crystal; space group; system; functional; remark; result; measured
NaAgCl2; P4/mmm; -; GGA-PBEsol; -; "elastic stiffness constant C13 26.74 GPa; elastic stiffness constant C33 69.95 GPa; elastic stiffness constant C44 9.74 GPa; Hill-averaged Poisson ratio 0.356; isotropic aggregate V_P 3.797 km/s; v_t (polycrystal) 1.795 km/s"; -
YSc2N3; I4/mmm; (001) in-plane biaxial strain of +2.4%, no out-of-plane cell relaxation; GGA-PBEsol; -; lowest ω_opt(Γ) (< 0 if imaginary) 85.98 1/cm; -
cubic BaTiO3; Pm-3m; -1.5% biaxial strain in the (110) plane; SevenNet-0 (machine-learned potential); -; "energy relative to the unstrained structure 6.284 meV per atom; half-trace of the in-plane stress tensor (compression negative) -5.236 GPa"; -
CrNbCN; R3m; -; PBE+D2; -; calculated E_g 0.00 eV; -
SnSi3; Fmm2; -; DFT-LDA; -; lowest ω_opt(Γ) (< 0 if imaginary) 98.40 1/cm; -
GdIr4Sn12; Im-3; -; PBE+U; -; largest local spin magnetic moment μ_spin 6.950 μB; -
LiScZr2; Pmm2; at 6 GPa; GGA-PBEsol; -; V/N 19.6 Å3/atom; -
HfTi4N5; R-3m; -2% (0001) biaxial strain; GGA-PBEsol; -; perpendicular strain ε_⊥ along the (0001) normal 1.593 %; -
Ga3AlN4; Cm; -; HSE06@PBE; -; calculated minimum vertical band gap 3.478 eV; Ga3AlN4 (alloy, P63mc): band gap = 3.95 eV (film, 106 nm, 300 K, spectroscopic ellipsometry)
Mn6GaPdN2; Fm-3m; -; DFT-LDA; -; net spin moment 0.16 μB/atom; -
Sc2In2GaN5; R3m; -; r²SCAN; doubtful: it includes the strain energy of another functional's geometry; formation energy -0.85 eV per atom; -
ZnSiP2 (zinc silicon phosphide); I-42d; lattice fixed to that of ZnGeP2; GGA-PBE; -; m_e* 0.34 mₑ; unstrained ZnSiP2 (I-42d): electron mass = 0.4 m_e (single crystal)
MgCdZnSe3; P3m1; -; r²SCAN; -; V/N 25.9 Å3/atom; -
TiV3O8; C2/m; -; GGA-PBEsol; -; net spin moment 0.25 μB/atom; -
TaNbAsP; Cm; +1.2% uniaxial strain parallel to [010]; SevenNet-l3i5 (machine-learned potential); -; V/N 17.0 Å3/atom; -
Rb3LiO2; Pn-3m; -; r²SCAN; -; formation energy -1.00 eV per atom; -
1T'-molybdenum ditelluride; -; +0.5% uniaxial strain parallel to [010]; rev-vdW-DF2; -; "electronic density of states near the Fermi level (within about 0.4 eV) 0.384 states/eV per atom; energy relative to the unstrained structure 0.107 meV per atom; σ (uniaxial, tension positive) 0.417 GPa"; -
SnSSe; P21/m; +0.8% biaxial strain in the (100) plane; MACE-MPA-0+D3(BJ) (machine-learned potential); -; "energy relative to the unstrained structure 1.330 meV per atom; half-trace of the in-plane stress tensor (compression negative) 1.094 GPa"; -
NbMoN2; P-3m1; -; PET-MAD-S 1.6 (machine-learned potential); without LO-TO splitting; highest Γ-point phonon frequency 561 1/cm; -
rock-salt scandium antimonide; Fm-3m; -; GGA-PBE; -; "electronic density of states near the Fermi level (within about 0.2 eV) 0.180 states/eV per atom; average Fermi velocity 6.593 10⁵ m/s"; -
Sn4Ge3Si5; Cm; +1% (100) biaxial strain; GGA-PBEsol; -; "a 10.07 Å; b 4.176 Å; cell length c 16.19 Å; density 4.289 g/cm^3; average nearest-neighbor distance 2.480 Å; distance from germanium to the closest atom in its first coordination shell 2.418 Å"; -
Mn (manganese); Fm-3m; -; r²SCAN+rVV10; doubtful; bulk modulus B_0 315 GPa; Mn (I-43m): bulk modulus = 124 GPa (compressibility)
tetragonal platinum(II) sulfide; -; (001) in-plane biaxial strain of +1.5%, no out-of-plane cell relaxation; PET-MAD-S 1.6 (machine-learned potential); -; "energy relative to the unstrained structure 6.041 meV per atom; half-trace of the in-plane stress tensor (compression negative) 3.359 GPa"; -
MgScAlO4; R3m; +1.5% biaxial strain in the (0001) plane, other dimensions held; revTPSS; -; calculated E_g 3.96 eV; -